Simulation summary

| compound | space group | theory | remark | result | experiment |
|---|---|---|---|---|---|
| Ti3RuPt2Si3 | P3m1 | rMS-RPBEl | doubtful: it includes the strain energy of another functional's geometry | E_f -0.49 eV/atom | - |
| InN (indium nitride) | - | r2SCAN meta-GGA | - | volume 15.6 Å³ per atom | volume 15.39 Å³/atom (diffraction) |